Compound	Symmetry	Functional	Remark	Result	lab value
IrRhPt6	P-6m2	r2SCAN+SOC	-	density of states within about 0.2 eV of the Fermi level 1.556 states/eV per atom	-
L12 PdAu3	Pm-3m	r²SCAN	doubtful: it includes the strain energy of another functional's geometry	formation energy -0.1 eV per atom	PdAu3 (alloy, Fm-3m): formation enthalpy = -32 kJ/mol (298 K, direct reaction calorimetry)
ScBN2	R3	LDA	-	electron effective mass 0.40 electron masses	-
MgZn5S3Se3	P3m1	GGA-PBEsol	-	electron effective mass 0.14 electron masses	-